First-principles data

monoclinic B4CoFe4Ni (space group C2/m) | PET-OMat-S (machine-learned potential) | θ_D^el 647.4 K
CsCl-type CoSi (space group Pm-3m) | MS-B86bl (remark: doubtful: it includes the strain energy of another functional's geometry) | E_f -0.4 eV atom⁻¹ [lab value: CoSi (P213): formation enthalpy -94.59 kJ/mol (298 K, Knudsen effusion mass spectrometry)]
LaPdGe2Si (space group I4mm), +2% biaxial strain in the (100) plane | PBEsol | DOS within ~0.2 eV of E_F 0.258 states/eV per atom | average of the two in-plane principal stresses (tension taken as positive) 2.639 GPa
BaB2SiS6 (space group P1) | HSE06 | theoretical E_gap 3.8 eV